* Cd3WN4 (space group I-42m): PET-OMAD-S (machine-learned potential) volume 15.0 Å³/atom
* ZnSe (zinc selenide) (space group P6<sub>3</sub>/mmc): GGA-PBEsol volume 18.5 Å³/atom [measured: ZnSe (F-43m): volume 22.76 Å³/atom (diffraction)]
* LaNiPdAs2 (space group I-4m2), +1.5% biaxial strain in the (110) plane: MACE-MPA-0 (machine-learned potential) volume 18.8 Å³/atom
* In6Al2Sb5As3 (space group Cm): r²SCAN+SOC volume 31.0 Å³/atom